Computed values

1. Ag3AuTeSe (space group #146), biaxial ε∥ = +0.8%, (0001) plane: HSE06 calculated VBM–CBM gap 1.0 eV
2. K3TaSeTe3 (space group #160), under uniaxial strain of +2.4% in the [1-100] direction: AM05 calculated VBM–CBM gap 1.4 eV
3. SiGeS4 (space group I41/a): rVV10 enthalpy of formation -0.6 eV per atom
4. Pb4SSeTe2 (space group #156): TM enthalpy of formation -0.3 eV per atom
5. Cu2CdSnTe4 (space group #121): r2SCAN+rVV10 average volume per atom 30 Å³ per atom
6. Zr2Co2Ag (space group Immm): AM05 (remark: doubtful: it includes the strain energy of another functional's geometry) enthalpy of formation -0.2 eV per atom
7. BeCd3S2Te2 (space group #42): HSE06 calculated minimum direct energy gap 1.670 eV
8. In4AlP2Sb3 (space group #160): HSE06 average volume per atom 30 Å³ per atom
9. CrBiO4 (space group #15): PBEsol+SOC magnetic moment 0.2 μB/atom
10. V3S3SeTe2 (space group #8): PBEsol+SOC density of states within about 0.2 eV of the Fermi energy 0.586 states/eV per atom, largest atomic spin magnetic moment 0.683 Bohr magnetons, maximum on-site orbital magnetic moment (absolute value) 0.011 Bohr magnetons
11. NiPtSb2 (space group #164): SevenNet-0 (machine-learned potential) frequency of the lowest Γ-point optical mode (negative values denote imaginary frequencies) -32.72 cm^-1
12. InSb-I: PBEsol average volume per atom 35 Å³ per atom [experimental value: volume 33.98 Å³/atom (diffraction)]